Simulation summary

Formula	Symmetry	Functional	Result	experimental value
CsNiBr₃ (cesium nickel tribromide)	#194	GGA-PBEsol	max. atomic spin moment ms 1.343 Bohr magnetons	-
Kr (krypton)	#225	r2SCAN+D4	calculated electronic band gap 8.08 eV	Kr (solid, Fm-3m): band gap = 11.62 eV (4.2 K, exciton absorption series limit)
tetradymite-type Bi₂Se₂Te	-	HSE06+D3	a-axis length 4.216 Å; lattice constant c 30.11 Å; mass density 7.558 g cm⁻³; ⟨dNN⟩ 2.928 Å; shortest Bi–X distance (X in the first shell) 2.854 Å; longest Bi bond length in the first coordination shell 3.221 Å	a = 4.183, c = 29.137 Å (diffraction), density = 7.94 g/cm³ (skippenite, calculated from X-ray cell)
NiPtGe₄ (nickel platinum germanide)	#18	optB88-vdW	formation energy per atom -0.24 eV/atom	-